Simulation summary

HSE06 run on orthorhombic MgScZr2 (space group Pmm2, no. 25) finished: DOS near EF (about ±0.2 eV) = 0.620 states/eV per atom, mean Fermi speed = 3.000 10⁵ m/s
LDA run on corundum-type indium oxide finished: calculated E_gap = 1.15 eV; vs experiment: optical gap 3.7 eV (corundum (α))
HSE06 run on GdAgGa2Al (space group I-4m2) finished: heat of formation = -0.50 eV atom⁻¹
PET-MAD-S 1.6 (machine-learned potential) run on trigonal Ag2SnSTe2 (space group P3m1, no. 156) finished: lowest q = 0 optical phonon frequency ν_opt (minus sign if imaginary) = -36.06 1/cm
PBEsol run on SrSc2O4 (space group P21/m) (remark: without LO-TO splitting) finished: maximum zone-center phonon frequency (no LO-TO splitting) = 573 1/cm
HSE06 run on tetragonal Hf4PbGeAs6 (space group I-42m, no. 121) finished: heat of formation = -0.66 eV atom⁻¹
PBEsol run on Ti6PtSn (space group Pm-3) (remark: without LO-TO splitting) finished: maximum zone-center phonon frequency (no LO-TO splitting) = 321 1/cm
MEAM (force field) run on rocksalt aluminum nitride, (110) in-plane biaxial strain of -2% finished: energy relative to the unstrained structure = 15.52 meV atom⁻¹, mean in-plane stress σ∥ (positive = tensile) = -15.30 GPa
HISS run on Bi2CuO4 (space group P4/ncc) (remark: not the ground state) finished: atomic volume = 15.1 A^3/atom; vs experiment: volume 14.96 Å³/atom (75 K, diffraction)
DD-RSH-CAM run on rhombohedral Na2SnTeO6 (space group R3, no. 146), ε_[0001] = -2%, uniaxial finished: calculated minimum direct band gap = 6.609 eV
SevenNet-0 (machine-learned potential) run on rhombohedral Pb2GeSi7 (space group R3m, no. 160) (remark: doubtful: it relaxed to a cell whose proportions differ from the given one's by over 8%; without LO-TO splitting) finished: maximum zone-center phonon frequency (no LO-TO splitting) = 423 1/cm
PBEsol run on TiP-type ZrAs (space group P63/mmc), +5.4% shear strain between [11-20] and [0001] finished: ρ(300 K) = 34.2 uOhm cm; vs experiment: unstrained ZrAs (P63/mmc): resistivity 393 μΩ cm (powder, 300 K, four-lead)